We ran WC on Ti-site Zr (Zr_Ti) in Ti2PdZn (space group I4/mmm, no. 139) (sublattice concentration 1/18) and found that its density of states within about 0.4 eV of the Fermi level is 1.139 states/eV per atom.

When PtAuAg2 (space group C2/m, no. 12) is calculated with EAM (force field), the bulk modulus is 154 GPa.

When MnFe2Ga (space group Fm-3m) is calculated with DFT-PBEsol (remark: not the ground state), the density of states within about 0.2 eV of the Fermi level is 0.419 states/eV per atom, the mean Fermi velocity is 1.660 10⁵ m/s, the spin polarisation near the Fermi level is 75.43 % and the largest spin moment on one atom is 2.321 μB.

We ran DFT-r2SCAN on a neutral O interstitial in Ti5Te (space group Cmmm) (36-atom cell) and found that its largest shift of a host atom is 0.082 Å.

We ran DFT-HSE06 on K3Mg2ZnAs3O12 (space group C2, no. 5) and found that its density is 2.898 g/cm³, its mean distance to the nearest neighbour is 1.873 Å, its lattice constant a is 17.68 Å, its lattice constant b is 7.923 Å, its lattice constant c is 5.587 Å and its β of the conventional cell is 108.4 °.

We ran PET-MAD-S 1.6 (machine-learned potential) on a Zr2MoRh(110) slab (space group Fm-3m, no. 225) (6.9 Å thin film) and found that its surface energy is 2.41 J/m².

When a neutral missing Ti atom (v_Ti) in ordered Hf0.5Ti0.5Al2 (space group F-43m, no. 216) (supercell of 48 atoms) is calculated with OFR2, the density of states within about 0.4 eV of the Fermi level is 0.410 states/eV per atom.

We ran HISS+SOC on an In2TeS4(100) slab (space group I4/m, no. 87) (14.5 Å thin film) and found that its theoretical smallest direct gap is 2.866 eV.

We ran DFT-r2SCAN on Ni-site Au (Au_Ni) in ordered Ba0.5Ca0.5NiSi (space group P4mm, no. 99) (sublattice concentration 1/8) and found that its density of states within about 0.4 eV of the Fermi level is 0.645 states/eV per atom.

When CaMgLa4Se3S3 (space group P2/m, no. 10) is calculated with DFT-PBEsol, the density of states within about 0.4 eV of the Fermi level is 0.383 states/eV per atom and the energy of mixing from CaMgLa4S6 and CaMgLa4Se6 in the P2/m structure is 23.88 meV/atom.

When SrNiF6 (space group R-3m, no. 166) is calculated with DFT-HSE06, the lattice constant a is 7.179 Å, the lattice constant c is 6.662 Å, the density is 4.361 g/cm³, the mean distance to the nearest neighbour is 1.877 Å and the shortest distance between two atoms is 1.764 Å. When it is measured, a = 7.074, c = 6.656 Å (diffraction).

When a Fe3Ir(0001) slab (space group R-3m, no. 166) (4.3 Å thin film) is calculated with DFT-r2SCAN, the density of states within about 0.2 eV of the Fermi level is 0.654 states/eV per atom, the spin polarisation near the Fermi level is -60.25 % and the largest spin moment on one atom is 3.144 μB.

We ran rSCAN on Sc3InSi4O14 (space group R-3m, no. 166) and found that its theoretical band gap is 3.64 eV.

When Na3Ca3InP4 (space group P63mc, no. 186) is calculated with DFT-r2SCAN, the lattice constant a is 9.355 Å and the lattice constant c is 7.104 Å. As measured, it has a = 9.358, c = 7.148 Å (200 K, diffraction).

When a ScPdAu4(010) slab (space group C2/m, no. 12) (17.3 Å thin film) is calculated with r2SCAN+D3(BJ)-ATM, the theoretical band gap is 0.00 eV.

When NbSe2 (space group Cm) is calculated with r2SCAN+D3(BJ)-ATM, the density of states within about 0.4 eV of the Fermi level is 0.714 states/eV per atom.

When Mg-site In (In_Mg) in MgSc3Au2 (space group Pmc21, no. 26) (sublattice concentration 1/4) is calculated with DFT (LDA), the density of states within about 0.4 eV of the Fermi level is 0.728 states/eV per atom.

We ran HISS on Pt2PdIn4 (space group R-3m, no. 166) and found that its theoretical band gap is 0.00 eV.

We ran optB88-vdW on Mg-site Fe (Fe_Mg) (site 2 of 3) in modified spinel magnesium orthosilicate (sublattice concentration 1/16) and found that its net spin moment of the cell is 4 μB and its largest spin moment on one atom is 3.530 μB.

We ran DFT-HSE06 on BaAu6Si8 (space group R-3, no. 148) and found that its density of states within about 0.4 eV of the Fermi level is 0.289 states/eV per atom.

We ran r2SCAN+SOC on a monoclinic hafnia(100) slab (space group P21/c, no. 14) (10.0 Å thin film) (remark: doubtful: it includes the strain energy of another functional's geometry) and found that its surface energy is 1.91 J/m².

We ran SG4 on a neutral missing Cr atom (v_Cr) (8-fold site) in Mo4Cr5 (space group I4/mmm, no. 139) (molybdenum-rich, 27 atoms/cell) (remark: doubtful: it includes the strain energy of another functional's geometry) and found that its defect formation energy is 3.26 eV.

We ran SCAN+rVV10 on MgGaAlS3Te (space group P1, no. 1) and found that its energy of formation is -1.07 eV per atom.

When As-site Si (Si_As) in Li4SrAs2 (space group R-3m, no. 166) (sublattice concentration 1/14) is calculated with TASK (remark: doubtful), the net spin moment of the cell is 0.499 μB and the largest spin moment on one atom is 0.094 μB.

We ran DFT-HSE06 on La-site Lu (Lu_La) in LaCo4B4 (space group P42/n, no. 86) (sublattice concentration 1/4) and found that its density of states within about 0.4 eV of the Fermi level is 0.270 states/eV per atom.

When Be substituting for Si in A15 V3Si (space group Pm-3n) (1 in 8) is calculated with rev-vdW-DF2 (remark: doubtful: it includes the strain energy of another functional's geometry), the substitution energy is 2.12 eV.

When Mg2ScSn3 (space group Cmmm, no. 65) is calculated with DFT-r2SCAN, the lattice constant a is 4.511 Å, the lattice constant b is 14.45 Å, the lattice constant c is 4.220 Å, the density is 5.429 g/cm³, the mean distance to the nearest neighbour is 3.089 Å and the shortest distance between two atoms is 3.089 Å.

We ran DFT-r2SCAN on Sr-site La (La_Sr) (site 1 of 2) in Sr2IrZn (space group R3m, no. 160) (sublattice concentration 1/14) and found that its substitution energy is -0.47 eV.

When Sb substituting for S (3-fold site) in Cs2PbZn2S4 (space group C2/m) (1 in 12) is calculated with DSH, the theoretical widest gap near the Fermi level is 1.681 eV, the theoretical gap between filled and empty levels is 0.979 eV, the net spin moment of the cell is 1 μB and the largest spin moment on one atom is 0.174 μB.

We ran DFT-HSE06 on Si-site In (In_Si) in Co2AlSi2 (space group P-3m1, no. 164) (sublattice concentration 1/18) and found that its density of states within about 0.4 eV of the Fermi level is 0.263 states/eV per atom.

We ran PBEsol+D3(BJ) on triclinic CaGe2O5 and found that its theoretical widest gap near the Fermi level is 2.752 eV and its theoretical gap between filled and empty levels is 2.752 eV.

When MgCN2 (space group P63/mmc) is calculated with DFT-PBEsol, the theoretical smallest direct gap is 3.942 eV.